Calculated properties

Formula, Symmetry, Case, Theory, Calculated band-gap energy [eV], experimental value
As2S3, C2/m, -, HSE06@PBE, 1.38, "As2S3 (amorphous): optical gap = 2.4 eV (Tauc gap, bulk glass, approximate)"
VLiF4, I41md, biaxially strained by +2.4% in the (100) plane, PBE, 0.00, -
antifluorite lithium oxide, -, -, GW (G0W0@PBE), 7.31, band gap = 8.0 eV
SnHfO4, Cmmm, 2.5 GPa, PBEsol, 2.38, -
InAlPSb, Pmm2, -, r2SCAN, 0.65, -
ZnMgSe2, P-4m2, biaxially strained by +0.5% in the (100) plane, PBEsol, 1.55, -
NbTaP2, P1, -, PBEsol, 0.00, -
FeLiS2O8, C2/m, 6 GPa, PBEsol0, 3.69, -